Simulation summary

formula	symmetry	case	measured	theory	result
ZnSnAsP	R3m	at 300 K	ZnSnAsP (alloy, I-42d): thermal conductivity = 2.3 W/(m K) (300 K, flash thermal diffusivity)	r²SCAN	lattice thermal conductivity κ_L in the a direction 26 W m-1 K-1; lattice thermal conductivity along [010] 26 W m-1 K-1; c-axis phonon thermal conductivity k_ph 9.6 W m-1 K-1
In2TeS4	I4/m, #87	T = 600 K	-	r2SCAN+rVV10	κ_ph 2.0 W m-1 K-1; isotopically pure lattice thermal conductivity 2.0 W m-1 K-1; lattice thermal conductivity at a crystallite size of 100 nm 1.5 W m-1 K-1; thermal diffusivity α (lattice only) 1.2 mm²/s; ρc_v 1.59 MJ/(m³ K); heat-capacity-weighted anharmonic linewidth-to-frequency ratio in percent 6.6
SnMnAg2Se4	Pmn2_1, #31	T = 300 K	-	r2SCAN+rVV10	lattice thermal conductivity κ_L in the a direction 0.62 W m-1 K-1; lattice thermal conductivity along [010] 0.39 W m-1 K-1; c-axis phonon thermal conductivity k_ph 0.50 W m-1 K-1
VAgAsO6	C2/c, #15	T = 600 K	-	r²SCAN	lattice thermal conductivity κ_L in the a direction 4.0 W m-1 K-1; lattice thermal conductivity along [010] 3.4 W m-1 K-1; c-axis phonon thermal conductivity k_ph 2.0 W m-1 K-1
AlMg14CuO16	P4/mmm, #123	T = 600 K	-	r²SCAN	κ_ph 6.0 W m-1 K-1; isotopically pure lattice thermal conductivity 6.1 W m-1 K-1; lattice thermal conductivity at a crystallite size of 100 nm 4.6 W m-1 K-1; thermal diffusivity α (lattice only) 1.5 mm²/s; ρc_v 4.11 MJ/(m³ K); heat-capacity-weighted anharmonic linewidth-to-frequency ratio in percent 4.8
half-Heusler GaPtTa	-	T = 300 K	-	r²SCAN	κ_ph 29 W m-1 K-1; isotopically pure lattice thermal conductivity 30 W m-1 K-1; lattice thermal conductivity at a crystallite size of 100 nm 15 W m-1 K-1; thermal diffusivity α (lattice only) 14 mm²/s; ρc_v 2.17 MJ/(m³ K); heat-capacity-weighted anharmonic linewidth-to-frequency ratio in percent 0.26
yttrium pyrosilicate	P2_1/m, #11	T = 300 K	Y2Si2O7 (C2/m): thermal conductivity = 6.3 W/(m K) (polycrystal, 295 K, steady-state thermoreflectance)	r²SCAN	κ_ph 7.4 W m-1 K-1; isotopically pure lattice thermal conductivity 7.4 W m-1 K-1; lattice thermal conductivity at a crystallite size of 100 nm 4.6 W m-1 K-1; thermal diffusivity α (lattice only) 3.4 mm²/s; ρc_v 2.21 MJ/(m³ K); heat-capacity-weighted anharmonic linewidth-to-frequency ratio in percent 1.5
CaAl2Si2-type Mg2BaAs2	P-3m1, #164	T = 300 K	-	r2SCAN+rVV10	κ_ph 6.7 W m-1 K-1; isotopically pure lattice thermal conductivity 6.8 W m-1 K-1; lattice thermal conductivity at a crystallite size of 100 nm 4.2 W m-1 K-1; thermal diffusivity α (lattice only) 4.6 mm²/s; ρc_v 1.46 MJ/(m³ K); heat-capacity-weighted anharmonic linewidth-to-frequency ratio in percent 0.97
Cu2Ag2O3	I4_1/amd, #141	T = 300 K	-	r²SCAN	κ_ph 5.5 W m-1 K-1; isotopically pure lattice thermal conductivity 5.5 W m-1 K-1; lattice thermal conductivity at a crystallite size of 100 nm 4.5 W m-1 K-1; thermal diffusivity α (lattice only) 2.1 mm²/s; ρc_v 2.60 MJ/(m³ K); heat-capacity-weighted anharmonic linewidth-to-frequency ratio in percent 2.2
Al2SrTeO6	C2/c, #15	T = 600 K	-	r²SCAN	κ_ph 3.0 W m-1 K-1; isotopically pure lattice thermal conductivity 3.0 W m-1 K-1; lattice thermal conductivity at a crystallite size of 100 nm 2.4 W m-1 K-1; thermal diffusivity α (lattice only) 1.1 mm²/s; ρc_v 2.70 MJ/(m³ K); heat-capacity-weighted anharmonic linewidth-to-frequency ratio in percent 3.6
BeCd3Se4	P-43m, #215	T = 300 K	-	r2SCAN+rVV10	κ_ph 5.2 W m-1 K-1; isotopically pure lattice thermal conductivity 5.3 W m-1 K-1; lattice thermal conductivity at a crystallite size of 100 nm 2.9 W m-1 K-1; thermal diffusivity α (lattice only) 3.3 mm²/s; ρc_v 1.54 MJ/(m³ K); heat-capacity-weighted anharmonic linewidth-to-frequency ratio in percent 1.3
BaCoOS	Cmcm	at 300 K	-	r²SCAN	lattice thermal conductivity κ_L in the a direction 3.5 W m-1 K-1; lattice thermal conductivity along [010] 2.9 W m-1 K-1; c-axis phonon thermal conductivity k_ph 4.3 W m-1 K-1
MoTaMnO6	P4_2nm, #102	T = 300 K	-	r2SCAN+U	κ_ph 4.6 W m-1 K-1; isotopically pure lattice thermal conductivity 4.6 W m-1 K-1; lattice thermal conductivity at a crystallite size of 100 nm 3.4 W m-1 K-1; thermal diffusivity α (lattice only) 1.7 mm²/s; ρc_v 2.75 MJ/(m³ K); heat-capacity-weighted anharmonic linewidth-to-frequency ratio in percent 3.0
nevskite (bismuth monoselenide)	P-3m1, #164	T = 300 K	thermal conductivity = 0.6 W/(m K) (300 K, less the electrons' part)	r2SCAN+rVV10	κ_ph 1.5 W m-1 K-1; isotopically pure lattice thermal conductivity 1.5 W m-1 K-1; lattice thermal conductivity at a crystallite size of 100 nm 1.2 W m-1 K-1; thermal diffusivity α (lattice only) 1.1 mm²/s; ρc_v 1.35 MJ/(m³ K); heat-capacity-weighted anharmonic linewidth-to-frequency ratio in percent 3.4
actinium oxychloride	P4/nmm, #129	T = 600 K	-	r²SCAN	κ_ph 2.6 W m-1 K-1; isotopically pure lattice thermal conductivity 2.6 W m-1 K-1; lattice thermal conductivity at a crystallite size of 100 nm 2.2 W m-1 K-1; thermal diffusivity α (lattice only) 1.4 mm²/s; ρc_v 1.87 MJ/(m³ K); heat-capacity-weighted anharmonic linewidth-to-frequency ratio in percent 3.6
M-yttrium tantalate	C2/c, #15	T = 600 K	-	r²SCAN	lattice thermal conductivity κ_L in the a direction 3.4 W m-1 K-1; lattice thermal conductivity along [010] 2.5 W m-1 K-1; c-axis phonon thermal conductivity k_ph 3.4 W m-1 K-1
Gd5La3O12	I2_12_12_1, #24	T = 600 K	-	r²SCAN	lattice thermal conductivity κ_L in the a direction 3.5 W m-1 K-1; lattice thermal conductivity along [010] 3.4 W m-1 K-1; c-axis phonon thermal conductivity k_ph 3.5 W m-1 K-1
Tl2TiI6O18	R-3, #148	T = 300 K	-	r²SCAN	κ_ph 0.98 W m-1 K-1; isotopically pure lattice thermal conductivity 0.98 W m-1 K-1; lattice thermal conductivity at a crystallite size of 100 nm 0.87 W m-1 K-1; thermal diffusivity α (lattice only) 0.48 mm²/s; ρc_v 2.04 MJ/(m³ K); heat-capacity-weighted anharmonic linewidth-to-frequency ratio in percent 4.0
In4GeSb2Te	I-42m	at 600 K	-	r2SCAN+rVV10	lattice thermal conductivity κ_L in the a direction 2.7 W m-1 K-1; lattice thermal conductivity along [010] 2.7 W m-1 K-1; c-axis phonon thermal conductivity k_ph 2.5 W m-1 K-1
SrCa2F6	I4/mmm	at 600 K	-	r²SCAN	κ_ph 2.9 W m-1 K-1; isotopically pure lattice thermal conductivity 2.9 W m-1 K-1; lattice thermal conductivity at a crystallite size of 100 nm 2.5 W m-1 K-1; thermal diffusivity α (lattice only) 1.0 mm²/s; ρc_v 2.80 MJ/(m³ K); heat-capacity-weighted anharmonic linewidth-to-frequency ratio in percent 7.3
MoSnCrO6	P4_2nm, #102	T = 600 K	-	r2SCAN+U	κ_ph 10 W m-1 K-1; isotopically pure lattice thermal conductivity 10 W m-1 K-1; lattice thermal conductivity at a crystallite size of 100 nm 6.5 W m-1 K-1; thermal diffusivity α (lattice only) 3.0 mm²/s; ρc_v 3.41 MJ/(m³ K); heat-capacity-weighted anharmonic linewidth-to-frequency ratio in percent 2.2
Zr2LaF11	Ibam, #72	T = 300 K	-	r²SCAN	κ_ph 1.0 W m-1 K-1; isotopically pure lattice thermal conductivity 1.0 W m-1 K-1; lattice thermal conductivity at a crystallite size of 100 nm 1.0 W m-1 K-1; thermal diffusivity α (lattice only) 0.46 mm²/s; ρc_v 2.24 MJ/(m³ K); heat-capacity-weighted anharmonic linewidth-to-frequency ratio in percent 7.2
Ca3Ru2O7	Cmc21	at 600 K	-	r²SCAN	κ_ph 3.1 W m-1 K-1; isotopically pure lattice thermal conductivity 3.1 W m-1 K-1; lattice thermal conductivity at a crystallite size of 100 nm 2.6 W m-1 K-1; thermal diffusivity α (lattice only) 0.96 mm²/s; ρc_v 3.23 MJ/(m³ K); heat-capacity-weighted anharmonic linewidth-to-frequency ratio in percent 4.2
ordered Rb0.5Li0.5CeS2	Cmcm, #63	T = 600 K	-	r2SCAN+rVV10	lattice thermal conductivity κ_L in the a direction 1.8 W m-1 K-1; lattice thermal conductivity along [010] 1.0 W m-1 K-1; c-axis phonon thermal conductivity k_ph 1.1 W m-1 K-1